BaIr2In9 (P6/mmm) was studied in r2SCAN meta-GGA, where its bulk modulus equals 69 GPa.
Within r2SCAN+rVV10, monoclinic Bi$_5$Y$_3$Se$_{12}$ (Pm, #6) is found to have a formation energy of -1.1 eV per atom.
Within DFT (PBE), orthorhombic MnOCl (Pmmn, #59) is found to have a formation energy of -1.3 eV per atom.
Within r2SCAN+U, orthorhombic Mg$_2$BO$_3$F (Pna2$_1$, #33) is found to have a magnetic moment of 0.0 μB per atom.
Within r2SCAN+U, monoclinic Co$_3$BaO$_4$ (P2/m, #10) is found to have a formation energy of -1.6 eV per atom.
tetragonal Tl$_2$Pt (I4/mcm, #140) was studied in r2SCAN meta-GGA, where its shear modulus equals 16 GPa and its Young's modulus equals 44 GPa.
monoclinic BiLaSb$_4$ (P2$_1$/m, #11) was studied in r2SCAN meta-GGA, where its volume equals 33 Å³ per atom.
orthorhombic Eu$_2$SiN$_3$ (Cmce, #64) was studied in r2SCAN+rVV10 (remark: the magnetic order is undecided), where its magnetic moment equals 2.2 μB per atom.
Within r2SCAN meta-GGA, Li4OsO5 (C2/c) is found to have an energy given off on taking up O2 of 2.11 eV per molecule, an energy given off on taking up CO2 of 1.64 eV per molecule, a mass that the first step takes up as O2 of 2.7 % and a mass that the first step takes up as CO2 of 7.4 %.
monoclinic RuCuLiF$_6$ (C2, #5) was studied in r2SCAN+rVV10, where its density equals 4.92 g/cm³, its energy above competing phases equals 21 meV/atom and its cohesive energy equals 4.14 eV/atom.
tetragonal FeF$_3$ (P4$_2$/mnm, #136) was studied in r2SCAN+U, where its density equals 3.67 g/cm³. Experimentally, FeF3 (R-3c) has a density of 3.5 g/cm³.
Within rev-vdW-DF2, PdICl (P21/c) is found to have a volume of 27 Å³ per atom.
Within HSE06 hybrid DFT, NaMgP (P4/nmm) is found to have a volume of 21 Å³ per atom.
rhombohedral SnPbTe$_2$ (R$\bar{3}$m, #166) was studied in rev-vdW-DF2, where its volume equals 34 Å³ per atom.
Within r2SCAN meta-GGA, triclinic MoKS$_2$ (P$\bar{1}$, #2) is found to have a density of 4.23 g/cm³ and a cohesive energy of 4.14 eV/atom.
Within HSE06 hybrid DFT, rhombohedral TlSbTe$_2$ (R$\bar{3}$m, #166) is found to have a calculated least direct gap of 0.42 eV.
orthorhombic IrY$_2$LuLa$_6$ (Cmcm, #63) was studied in r2SCAN meta-GGA, where its volume equals 34 Å³ per atom.
monoclinic FeMnO$_3$ (Cc, #9) was studied in r2SCAN meta-GGA (remark: the magnetic order is undecided), where its largest atomic moment equals 3.69 μB, its magnetisation equals 0.00 T and its lead of parallel spins over the best other order equals -221 meV per magnetic atom.
cubic ZnNaN (P2$_1$3, #198) was studied in r2SCAN meta-GGA, where its formation energy equals -0.1 eV per atom.
Within r2SCAN+rVV10, orthorhombic BeK$_2$Ge$_3$ (Imm2, #44) is found to have a formation energy of -0.1 eV per atom.
Within r2SCAN meta-GGA, NaAsS2 (P21/c) is found to have a calculated least direct gap of 1.55 eV. Experimentally, it has a band gap of 2.23 eV.
tetragonal VGdO$_4$ (I4$_1$/amd, #141) was studied in r2SCAN meta-GGA, where its magnetic moment equals 0.0 μB per atom.
hexagonal RhSCl (P6$_3$mc, #186) was studied in r2SCAN+D4, where its formation energy equals -0.8 eV per atom.
Within r2SCAN meta-GGA, monoclinic Sn$_2$Cu$_2$Ba (C2/m, #12) is found to have a magnetic moment of 0.0 μB per atom.
trigonal Ta$_2$TiCo$_2$Te$_4$ (P$\bar{3}$m1, #164) was studied in r2SCAN+rVV10, where its magnetic moment equals 0.0 μB per atom.
trigonal V$_2$Be$_2$TlCsO$_8$ (P$\bar{3}$m1, #164) was studied in r2SCAN+rVV10, where its volume equals 14 Å³ per atom.
triclinic ordered H$_3$O$_5$K$_{0.75}$Li$_{0.25}$S (P1, #1) was studied in r2SCAN+rVV10, where its formation energy equals -1.5 eV per atom.
YMgAl (R-3m) was studied in DFT (PBEsol), where its formation energy equals -0.3 eV per atom.
Within r2SCAN meta-GGA, orthorhombic OsLu$_3$ (Pnma, #62) is found to have a volume of 24 Å³ per atom.
Within r2SCAN+rVV10, cubic HoS (Fm$\bar{3}$m, #225) is found to have a density of 8.05 g/cm³ and a states at Fermi level of 0.41 per eV per atom.
tetragonal InPd$_2$Zr$_2$ (P4$_2$/mnm, #136) was studied in r2SCAN meta-GGA, where its volume equals 19 Å³ per atom.
Within r2SCAN+rVV10, trigonal KH$_3$PO$_4$Cl (P3, #143) is found to have a magnetic moment of 0.0 μB per atom.